First-principles data

[r2SCAN+D3(BJ)] triclinic C8H6N2O2Se4 (No. 2): volumetric mass density = 2.764 g/cm^3, mean NN distance = 1.320 angstrom, a = 4.692 angstrom, unit cell dimension b = 6.004 angstrom, lattice parameter c = 10.57 angstrom, mean first-shell distance ⟨R⟩ for the Se site = 1.853 angstrom
[DFT (PBEsol)] orthorhombic ordered ZrS0.5Se0.5Te (No. 25): volumetric mass density = 5.405 g/cm^3, mean NN distance = 2.634 angstrom, a = 3.661 angstrom, unit cell dimension b = 12.28 angstrom, lattice parameter c = 7.500 angstrom, mean first-shell distance ⟨R⟩ for the Zr site = 2.652 angstrom
[DFT (PBEsol)] orthorhombic Mn2B2Ga (No. 65): volumetric mass density = 7.483 g/cm^3, mean NN distance = 1.995 angstrom, a = 2.888 angstrom, unit cell dimension b = 11.02 angstrom, lattice parameter c = 2.807 angstrom, ⟨d⟩ from the Ga site to its 2 NNs = 2.278 angstrom
[r2SCAN meta-GGA] orthorhombic cadmium selenate (CdSeO4) (No. 63): volumetric mass density = 4.935 g/cm^3, mean NN distance = 1.744 angstrom, a = 5.635 angstrom, unit cell dimension b = 8.442 angstrom, lattice parameter c = 7.226 angstrom, ⟨d⟩ from the Cd site to its 6 NNs = 2.303 angstrom
[r2SCAN meta-GGA] monoclinic WAlO4 (No. 14): volumetric mass density = 7.497 g/cm^3, mean NN distance = 1.911 angstrom, a = 5.389 angstrom, unit cell dimension b = 4.529 angstrom, lattice parameter c = 5.484 angstrom, β (conventional cell) = 114.5 deg [lab value: WAlO4 (C2/m): density 7.69 g/cm³ (single crystal)]
[DFT (PBEsol)] trigonal Y2Co4In3 (No. 164): volumetric mass density = 8.241 g/cm^3, mean NN distance = 2.578 angstrom, a = 4.558 angstrom, lattice parameter c = 8.491 angstrom, mean first-shell distance ⟨R⟩ for the Co site = 2.803 angstrom
[r2SCAN meta-GGA] bcc tungsten: volumetric mass density = 19.20 g/cm^3, mean NN distance = 2.744 angstrom, a = 3.168 angstrom, minimum nearest-neighbour distance for W = 2.744 angstrom [lab value: density 19.3 g/cm³ (bulk), a = 3.165 Å (bcc, 298 K)]
[r2SCAN meta-GGA] HfTa2C (Amm2): volumetric mass density = 14.46 g/cm^3, mean NN distance = 2.186 angstrom
[r2SCAN meta-GGA] triclinic ordered Mg0.5Cd0.5GeP1.5As0.5 (No. 1): volumetric mass density = 4.085 g/cm^3, mean NN distance = 2.399 angstrom, a = 5.785 angstrom, unit cell dimension b = 5.831 angstrom, lattice parameter c = 6.778 angstrom, ⟨d⟩ from the Mg site to its 4 NNs = 2.549 angstrom
[DFT (PBEsol)] hexagonal Y2TiAu6 (No. 191): volumetric mass density = 13.54 g/cm^3, mean NN distance = 2.797 angstrom, a = 8.063 angstrom, lattice parameter c = 3.066 angstrom, ⟨d⟩ from the Au site to its 11 NNs = 2.978 angstrom
[r2SCAN meta-GGA] rhombohedral cesium hexafluoroosmate(V) (CsOsF6) (No. 166): volumetric mass density = 4.935 g/cm^3, mean NN distance = 2.049 angstrom, a = 7.995 angstrom, lattice parameter c = 7.972 angstrom
[r2SCAN meta-GGA] cubic TiFeCoGe (No. 216): volumetric mass density = 8.124 g/cm^3, mean NN distance = 2.500 angstrom, a = 5.773 angstrom, ⟨d⟩ from the Ti site to its 8 NNs = 2.500 angstrom
[rev-vdW-DF2] monoclinic ordered PtNbMo0.5W0.5S6 (No. 5): volumetric mass density = 6.117 g/cm^3, mean NN distance = 2.383 angstrom, a = 12.59 angstrom, unit cell dimension b = 10.12 angstrom, lattice parameter c = 5.911 angstrom, β (conventional cell) = 116.5 deg
[HSE06 hybrid DFT] monoclinic FeBiTe (No. 14): volumetric mass density = 10.19 g/cm^3, mean NN distance = 2.550 angstrom, a = 6.610 angstrom, unit cell dimension b = 6.497 angstrom, lattice parameter c = 6.601 angstrom, β (conventional cell) = 115.5 deg
[DFT (PBEsol)] monoclinic Fe2Pd5Ni3 (No. 12): volumetric mass density = 10.56 g/cm^3, mean NN distance = 2.562 angstrom, a = 8.410 angstrom, unit cell dimension b = 3.624 angstrom, lattice parameter c = 8.462 angstrom, β (conventional cell) = 90.17 deg
[DFT (PBEsol)] zeta-CoZn13: volumetric mass density = 7.906 g/cm^3, mean NN distance = 2.510 angstrom, a = 10.56 angstrom, unit cell dimension b = 7.421 angstrom, lattice parameter c = 4.966 angstrom, β (conventional cell) = 101.1 deg [lab value: a = 13.306, b = 7.535, c = 4.992 Å (on the paper's own axes)]
[r2SCAN+rVV10] BS (P63mc): volumetric mass density = 3.034 g/cm^3, mean NN distance = 1.901 angstrom, a = 3.439 angstrom, lattice parameter c = 4.581 angstrom, minimum nearest-neighbour distance for B = 1.901 angstrom
[DFT (PBEsol)] monoclinic Ca2SiTe4 (No. 10): volumetric mass density = 4.994 g/cm^3, mean NN distance = 2.900 angstrom
[r2SCAN meta-GGA] cubic PdPt3Ga8 (No. 221): volumetric mass density = 9.943 g/cm^3, mean NN distance = 2.566 angstrom, a = 5.931 angstrom, ⟨d⟩ from the Ga site to its 4 NNs = 2.568 angstrom
[r2SCAN meta-GGA] cubic BaPtGe (No. 198), biaxial ε∥ = -2%, (001) plane: volumetric mass density = 8.723 g/cm^3, mean NN distance = 2.684 angstrom, min. Ge–1NN distance = 2.430 angstrom, maximum first-shell Ge–neighbour separation r_max = 2.434 angstrom, relative change in the (001) interplanar spacing = 2.577 %
[DFT (PBEsol)] Zr2Ag (Cmmm): volumetric mass density = 8.024 g/cm^3, mean NN distance = 2.975 angstrom, a = 4.258 angstrom, unit cell dimension b = 13.14 angstrom, lattice parameter c = 4.297 angstrom, ⟨d⟩ from the Zr site to its 12 NNs = 3.057 angstrom
[rev-vdW-DF2] rhombohedral Hf3NbS8 (No. 166): volumetric mass density = 5.653 g/cm^3, mean NN distance = 2.509 angstrom, a = 7.095 angstrom, lattice parameter c = 17.89 angstrom, ⟨d⟩ from the Nb site to its 6 NNs = 2.494 angstrom
[r2SCAN meta-GGA] trigonal Ga6NAs5 (No. 156): volumetric mass density = 5.357 g/cm^3, mean NN distance = 2.326 angstrom, a = 3.897 angstrom, lattice parameter c = 19.02 angstrom, ⟨d⟩ from the As site to its 4 NNs = 2.421 angstrom
[r2SCAN meta-GGA] orthorhombic RhCu6 (No. 69): volumetric mass density = 9.569 g/cm^3, mean NN distance = 2.463 angstrom, a = 2.689 angstrom, unit cell dimension b = 4.262 angstrom, lattice parameter c = 29.33 angstrom, ⟨d⟩ from the Rh site to its 14 NNs = 2.714 angstrom